First-principles data

Bi$_{8}$Sb [P-3m1] was studied in r2SCAN+rVV10, where its cell volume per atom equals 33.3 Å3/atom. NiV$_{5}$Si$_{2}$ [P-4m2] was studied in DFT (PBEsol), where its bulk modulus K equals 211 GPa. cubic perovskite VSrO$_{3}$ was studied in DFT (r2SCAN), where its minimum ħω_p over polarizations equals 3.26 eV, its ω$_{p}$,mid/ω$_{p}$,max (principal values) equals 1, its solar absorption efficiency of a flat surface equals 67 %, its light transmittance τ$_{v}$ of a layer of thickness 10 nm under daylight illumination equals 92 %, its localized surface plasmon resonance quality factor −ε$_{1}$/ε$_{2}$ at 633 nm equals 0.00 and its reflectance at 633 nm equals 10 %. The (112) surface of KTaSi2O7 [P4bm] was studied in DFT (r2SCAN) (remark: may be polar), where its surface energy σ equals 1.36 J/m^2. Within DFT (r2SCAN), Sn$_{2}$Rb$_{2}$O$_{3}$ [P4$_{2}$/nnm] is found to have a calculated density of 4.67 g/cm^3, a decomposition energy ΔE$_{d}$ (compound minus competing phases) of -62 meV per atom and a cohesive energy of the solid of 3.93 eV per atom. TaZrC$_{2}$ [R-3m] was studied in DFT (r2SCAN), where its imaginary part of the interband dielectric function averaged over 800–2500 nm equals 14.2, its ⟨σ$_{abs}$⟩/V over the 700–1350 nm band for a small sphere in H₂O equals 12.4 μm² per μm³ and its ⟨σ$_{abs}$⟩/V over the 400–700 nm band for a small sphere in H₂O equals 14.7 μm² per μm³. Pd$_{12}$P$_{2}$H$_{5}$ [P4mm] (spin-orbit: if heavy) was studied in anisotropic Eliashberg theory in r2SCAN, where its anisotropic Eliashberg T$_{c}$ (r2SCAN, with any spin-orbit correction) equals 15.5 K. Within DFT (r2SCAN), SiO2 [Pna21] is found to have an ε(0) of 3.8. In experiments on SiO2 (amorphous, vitreous silica), the static permittivity is 4. Within r2SCAN+rVV10, from the Fermi surface, Be$_{2}$Ir [Cmcm] is found to have a ⟨ω$_{p}$⟩ of 5.84 eV. Pd$_{3}$Fe$_{2}$ [Cmcm] was studied in DFT (r2SCAN), where its spectral width of the hyperbolic region equals 0.00 eV, its chroma C* equals 2, its L* equals 80, its colour coordinate a* equals 0.00, its yellowness (b*) equals -2 and its minimum ħω_p over polarizations equals 5.33 eV. β-divanadium pentoxide [P2$_{1}$/m] (temperature: 900, bands: hse06, carriers: electrons, doping: 19) was studied in r2SCAN's bands fitted to HSE06's (with spin-orbit coupling), where its input bandgap (HSE06+SOC) equals 2.89 eV. Sc$_{2}$Ca$_{3}$S$_{5}$ [P6$_{3}$/mmc] was studied in DFT (r2SCAN), where its ω$_{p}$,mid/ω$_{p}$,max (principal values) equals 1, its solar absorption efficiency of a flat surface equals 68 %, its light transmittance τ$_{v}$ of a layer of thickness 200 nm under daylight illumination equals 11 %, its localized surface plasmon resonance quality factor −ε$_{1}$/ε$_{2}$ at 555 nm equals 0.00, its reflectance at 555 nm equals 10 % and its reflectance difference between polarizations at 555 nm equals 7 points. Within r2SCAN+rVV10, AlCu$_{3}$Li$_{7}$Ge$_{4}$(100) [P-43m] is found to have a surface energy σ of 1.21 J/m^2. Within r2SCAN+U, NiGe$_{2}$SiO$_{7}$ [P2$_{1}$] (remark: the magnetic order is undecided) is found to have a magnetic moment per atom of 0.18 μ_B/atom. Within DFT (r2SCAN), wurtzite lithium fluoride(21-30) is found to have a surface energy σ of 0.60 J/m^2. Measurements on LiF (Fm-3m) find a surface energy of 0.34 J/m² (single crystal, solid-vapour). Within DFT (r2SCAN), Mo$_{5}$WTa$_{6}$N$_{8}$ [Pmm2] is found to have a magnetic moment per atom of 0.00 μ_B/atom. Within DFT (r2SCAN), Nb$_{2}$Sn$_{2}$Ti$_{2}$GaScO$_{16}$(21-1) [P2] is found to have a surface energy σ of 1.16 J/m^2. MgCa$_{2}$SiF$_{2}$ [P6$_{3}$/mmc] was studied in HSE06, on the structure from r2SCAN, of the electrons alone, at long wavelengths, where its index of refraction calculated with HSE06 equals 2.460 and its HSE06 birefringence equals 0.629. Cs2PbSnBi2 [P212121] was studied in DFT (r2SCAN), where its bulk modulus K equals 9 GPa. Sr2AgCu2V3O12 [I41/a] was studied in r2SCAN+U, where its formation energy from the elements equals -2.19 eV per atom. Within DFT (r2SCAN), Li2PdSi [P42/mmc] is found to have a lowest principal value of ρ$_{e}$-ph at room temperature from r2SCAN with any correction for spin-orbit interaction of 11.87 μΩ·cm. Within r2SCAN+U, Ni$_{3}$Zn$_{2}$O$_{8}$(100) [P4$_{3}$32] (NSP calculation) is found to have an E$_{vac}$ − E$_{VBM}$ of 6.57 eV. Within r2SCAN+U+rVV10, W$_{4}$PCl$_{11}$ [C2/m] is found to have a largest local moment of 1.75 μ_B, a μ$_{0M}$ of 0.00 T and a lowest energy among non-FM spin configurations, referenced to FM of -212 meV per magnetic atom. scandium orthoaluminate [C2/m] was studied in r2SCAN, from the elastic constants, where its polycrystalline longitudinal sound velocity equals 8.94 km/s, its polycrystalline transverse sound velocity equals 4.90 km/s and its elastic Debye temperature equals 720 K. As measured, ScAlO3 (perovskite, Pnma) has a longitudinal speed of sound of 10.08 km/s (isotropic aggregate) and a transverse speed of sound of 5.72 km/s (isotropic aggregate). Within DFT (r2SCAN), Ti$_{4}$MnPb$_{5}$O$_{15}$ [P4] is found to have a cell volume per atom of 12.8 Å3/atom. Within r2SCANh, of the electrons alone, at long wavelengths, magnesium wolframate [P-1] is found to have a RI of 1.892 and an optical anisotropy Δn of 0.215. Experimentally, MgWO4 (P2/c) has a refractive index of 2.0478 (at 633 nm, middle principal value, prism coupler). BeSnN2 [Pna21] was studied in DFT (r2SCAN), where its magnetic moment per atom equals 0.00 μ_B/atom. CuLiO$_{2}$ [R-3m] was studied in harmonic phonons (r2SCAN+U+rVV10, with PBEsol+U's Born charges), where its r2SCAN+U frequency of the lowest zone-center optical mode (imaginary reported as negative) equals 257 cm⁻¹, its r2SCAN+U maximum zone-center phonon frequency without the nonanalytic correction equals 538 cm⁻¹, its lowest phonon frequency at cell-doubling wave vectors (r2SCAN+U, negative if imaginary) equals 87 cm⁻¹, its largest imaginary phonon frequency (r2SCAN+U, reported as negative, 0 if none) equals 0 cm⁻¹, its upper limit of the r²SCAN+U phonon spectrum equals 590 cm⁻¹ and its average phonon frequency (r2SCAN+U) equals 367 cm⁻¹. Al$_{3}$PtCo$_{2}$ [P-3m1] was studied in DFT (r2SCAN), where its formation energy from the elements equals -0.72 eV per atom. Within Meep, on r2SCAN, half-Heusler SnPdHf (gap: own, wavelength: 365, period: 100, width: 30, height: 150) is found to have an extinction ratio of the wire grid at 365 nm of 41.4 dB and a pass-axis transmittance of the wire grid at 365 nm of 63 %. TaTiN$_{2}$ [P6$_{3}$/mmc] was studied in r2SCAN+rVV10 (remark: the magnetic order is undecided), where its largest local moment equals 0.27 μ_B, its μ$_{0M}$ equals 0.12 T, its magnitude of the spin polarization at the Fermi level equals 4 % and its lowest energy among non-FM spin configurations, referenced to FM equals 4 meV per magnetic atom. Within r2SCAN, of the electrons alone, at long wavelengths, Rb$_{2}$ScH$_{2}$P$_{2}$O$_{6}$Cl [P-3m1] is found to have an optical anisotropy Δn of 0.064 and a RI of 1.606.